ordered Si2Sn0.5Ge0.5C (I-4) by DFT (PBEsol) → bulk modulus K 122 GPa
Ti3ZrCrN5 (Cm) by PET-OMat-S (machine-learned potential) → volume per atom 10.1 Å3/atom
ThGeO4 (I4_1/amd) by DFT (PBEsol) → elastic stiffness constant C44 52.28 GPa, νH 0.352, longitudinal sound velocity vl (polycrystalline) 5.779 km/s, aggregate shear-wave velocity VS 2.764 km/s, Debye temperature derived from elastic moduli 381.6 K
zinc-blende AlSb, (1 1 0) surface, film thickness 17.4 Å by PBE+D4 → VBM depth below vacuum 4.92 eV; vs measured: ionisation energy 5.22 eV ((110) face)
NiTiO2Br2 (Pmm2), 2D form, 1L by rev-vdW-DF2 (remark: doubtful) → VBM depth below vacuum 6.15 eV
ordered Mg0.25Zn0.75O (Pm) by DFT (PBEsol) → ΔHf -1.80 eV/atom
ordered GaP0.5As0.5 (Pmn2_1), (1 0 0) surface, film thickness 3.9 Å by r2SCAN meta-GGA → calculated electronic band gap 2.01 eV; vs measured: bulk GaP0.5As0.5 (alloy, F-43m): band gap 2.0 eV (300 K)
Nb3WSi8 (Immm), neutral Si vacancy defect (v_Si) (site 1 of 3), 36-atom host supercell by DFT (PBE) → N(E) within ~0.4 eV of EF 0.371 states/eV per atom
ordered Mg0.25Cd0.5Zn0.25O (Pm), neutral Cd vacancy defect (v_Cd) (site 2 of 2), 32-atom cell, μi = μi(pure element) by DFT (PBEsol) → formation energy 4.55 eV
Be2CdZnSe4 (Cm) by revPBE+D3 → calculated electronic band gap 2.21 eV
FeCoPt2 (Pmmm), (110) surface, 6.6 Å film by DFT (PBE) (remark: doubtful) → net magnetic moment μ 1.46 μB per atom
La2AgCuSb4 (P-4m2), neutral Sb vacancy defect (v_Sb) (site 2 of 3), 32-atom cell, μi = μi(pure element) by DFT (PBE) → formation energy 1.21 eV
YAlO3 (R-3c) by DFT (PBE) → relative permittivity εr (electronic contribution, averaged over directions) 4.238; vs measured: YAlO3 (orthorhombic distorted perovskite (Pbnm), Pnma): electronic permittivity 3.677 (single crystal, along a, 300 K, spectroscopic ellipsometry)
Mg3Si2GeN6 (P31m) by DFT (PBEsol) → bulk modulus K 152 GPa
Ta2N (P-3m1), (10-10) surface, film thickness 10.8 Å by r2SCAN meta-GGA → work function 4.11 eV
IrPtGeSi (Pm), under -1.5% of biaxial strain in the (001) plane (on the ordered crystal's own axes) by r2SCAN meta-GGA → N(E) within ~0.4 eV of EF 0.156 states/eV per atom